Simulation summary

We ran DFT-LDA on Cr3SiP2 (Pnma) (compare: mixture) and found that its V_0 (LDA) is 11.71 Å3/atom, its E_f (LDA) is -0.520 eV atom⁻¹ and its highest LDA on-site magnetic moment is 0.00 μB. When Ba2CaRuSb3 (P1) (compare: mixture) is calculated with DFT-LDA, the V_0 (LDA) is 30.50 Å3/atom and the E_f (LDA) is -0.821 eV atom⁻¹. When calcium dicarbide (I4/mmm) (compare: mixture) is calculated with DFT-LDA, the V_0 (LDA) is 14.77 Å3/atom and the E_f (LDA) is 0.080 eV atom⁻¹. As measured, it has a formation enthalpy of -59.8 kJ/mol (C11, 298 K). As measured, CaC2 (P-1) has a volume of 16.32 Å³/atom (diffraction). We ran DFT-LDA on TiTa2VCr5 (P-3m1) (compare: elements) and found that its V_0 (LDA) is 13.12 Å3/atom and its E_f (LDA) is -0.132 eV atom⁻¹. When HfMnB4 (Pbam) (compare: mixture) is calculated with DFT-LDA, the V_0 (LDA) is 8.33 Å3/atom, the E_f (LDA) is -0.743 eV atom⁻¹ and the highest LDA on-site magnetic moment is 0.00 μB. We ran DFT-LDA on BeCrO3 (Pmn21) (compare: mixture) and found that its V_0 (LDA) is 8.11 Å3/atom, its E_f (LDA) is -2.522 eV atom⁻¹ and its highest LDA on-site magnetic moment is 1.64 μB. We ran DFT-LDA on niobium diarsenide (C2/m) (compare: mixture) and found that its V_0 (LDA) is 17.39 Å3/atom and its E_f (LDA) is -0.603 eV atom⁻¹. Experimentally, it has a volume of 18.01 Å³/atom (295 K, diffraction). When Ir2Zn3Sn5 (C2/c) (compare: mixture) is calculated with DFT-LDA, the V_0 (LDA) is 20.08 Å3/atom and the E_f (LDA) is -0.217 eV atom⁻¹. We ran DFT-LDA on Nb2Tc (I4/mmm) (compare: elements) and found that its V_0 (LDA) is 16.00 Å3/atom and its E_f (LDA) is -0.250 eV atom⁻¹. When Dy2ScGe2 (P4/mbm) (compare: mixture) is calculated with DFT-LDA (remark: 4f levels left out), the V_0 (LDA) is 21.28 Å3/atom and the E_f (LDA) is -0.899 eV atom⁻¹. We ran DFT-LDA on CuNiF7 (P-1) (compare: mixture) and found that its V_0 (LDA) is 10.93 Å3/atom, its E_f (LDA) is -1.467 eV atom⁻¹ and its highest LDA on-site magnetic moment is 0.84 μB. We ran DFT-LDA on Zr2AgB3 (R-3m) (compare: mixture) and found that its V_0 (LDA) is 12.09 Å3/atom and its E_f (LDA) is -0.791 eV atom⁻¹. When HfIr12In3B2 (P-4m2) (compare: mixture) is calculated with DFT-LDA, the V_0 (LDA) is 14.13 Å3/atom and the E_f (LDA) is -0.291 eV atom⁻¹. When bridgmanite (magnesium metasilicate) (Pnma) (compare: structure) is calculated with DFT-LDA, the V_0 (LDA) is 7.95 Å3/atom and the E_f (LDA) is -3.055 eV atom⁻¹. Experiment gives MgSiO3 (Pnma) a volume of 8.12 Å³/atom (diffraction) and a formation enthalpy of -1450 kJ/mol (perovskite, 298 K).